How well do first-principles methods describe orthorhombic RbBF4 (Pnma)?

Volume
- measured: 15.61 Å³/atom (diffraction)
- calculated, hybrid DFT (HSE06): 16.1 Å³/atom

Formation energy
- measured: -1880 kJ/mol, or -3.247 eV/atom (formation enthalpy)
- calculated, hybrid DFT (HSE06): -3.176 eV/atom